Calculated properties

- Fe₂PtNi₉ (0001) (P3̄m1), slab thickness = 12.4 Å: GGA-PBE surface formation energy 2.1 J/m^2
- MnPd (P4/mmm): GGA-PBEsol a-axis lattice constant 2.778 Å, unit cell dimension c 3.631 Å [measured: a = 2.877, c = 3.585 Å (diffraction)]
- ReMoW2S8, sheet: GGA-PBE E_vac − E_F 4.2 eV
- Mg2Hf3O8 (P63mc), In substituting for Mg (4-fold site), 1 in 4: HSEsol (remark: doubtful) total magnetic moment per cell 0.500 μB, max. atomic spin moment m_s 0.189 μB
- Ta, (111) thin film, ~13 Å thick, outermost Ta replaced by Au: DFT-LDA density of states N(E) averaged over approximately E_F ± 0.2 eV 1.151 states/eV per atom
- CaCuP (P63/mmc), neutral P vacancy, 24-atom cell, from the pure elements: WC (remark: doubtful: it includes the strain energy of another functional's geometry) energy of formation 4.2 eV
- eta-TiNi₃ (0001), slab thickness = 14.6 Å: MACE-MPA-0 (machine-learned potential) surface formation energy 1.9 J/m^2
- ZrTiSi2 (Pmc21), neutral Ti vacancy, 32-atom cell, from the pure elements: MACE-MPA-0 (machine-learned potential) energy of formation 3.2 eV
- Cd₃Hg₂S₅ (R3m), neutral S antisite on the Hg site (site 1 of 2), 30-atom cell, chemical potentials of the pure elements: MACE-MPA-0 (machine-learned potential) energy of formation 1.9 eV
- Sn₄SSe₇, isolated sheet: GGA-PBE (remark: doubtful) E_vac − E_CBM 5.3 eV
- Hf₂PdAl₃ (R3̄m), substitutional Au impurity at the Pd site, on 1 of 4 sublattice sites: GGA-PBEsol density of states N(E) averaged over approximately E_F ± 0.4 eV 0.765 states/eV per atom
- Hf₂SiGeO₈ (Immm): HSEsol computed band gap 3.1 eV